Crystal	Symmetry	Functional	Remark	Result	observed
ZrLa2S5	Pnma	DFT (PBE)	-	length of lattice vector a 11.587 Å; b-axis length 8.224 Å; length of lattice vector c 7.444 Å	a = 11.478, b = 8.201, c = 7.38 Å (100 K, diffraction, on the paper's own axes)
rhombohedral CrBr3	-	revPBE	it relaxed far from the starting structure	length of lattice vector a 6.552 Å; length of lattice vector c 25.645 Å	a = 6.302 Å (rhombohedral BiI3-type)
SmK3As2S8	C2/c	HSE06+D3	-	length of lattice vector a 10.205 Å; b-axis length 18.292 Å; length of lattice vector c 8.636 Å; β angle 116.26 °	-
Ag2KSbS4	I-42m	PBE+D3	-	length of lattice vector a 6.838 Å; length of lattice vector c 8.390 Å	a = 6.886, c = 8.438 Å (crystal structure determination)
Mo3K2O10	C2/c	RPBE	it relaxed far from the starting structure	length of lattice vector a 14.456 Å; b-axis length 9.082 Å; length of lattice vector c 9.027 Å; β angle 97.95 °	-
Y5Pb3	P63/mcm	hybrid DFT (HSE06)	-	length of lattice vector a 9.019 Å	-
ErCl3	C2/m	vdW-DF2	-	length of lattice vector a 6.941 Å; b-axis length 11.969 Å; length of lattice vector c 6.457 Å; β angle 111.01 °	-
tetragonal Mn2B	I4/mcm	AM05	-	length of lattice vector a 5.005 Å; length of lattice vector c 4.059 Å	a = 5.148, c = 4.208 Å (CuAl2 type, X-ray diffraction)
chalcopyrite CdGeP2	I-42d	OFR2	-	length of lattice vector a 5.735 Å; length of lattice vector c 10.805 Å	a = 5.741, c = 10.775 Å (chalcopyrite, 298 K)
antifluorite Rb2S	Fm-3m	r2SCANh	-	length of lattice vector a 7.761 Å	a = 7.65 Å
In2SrAs2	P63/mmc	HSE06+D3	-	length of lattice vector a 4.177 Å; length of lattice vector c 17.894 Å	a = 4.222, c = 18.11 Å (hexagonal EuIn2P2 type, single crystal, 200 K, single-crystal X-ray diffraction)
CsCl-type RuZr	-	DFT (LDA)	-	length of lattice vector a 3.208 Å	a = 3.25 Å (diffraction)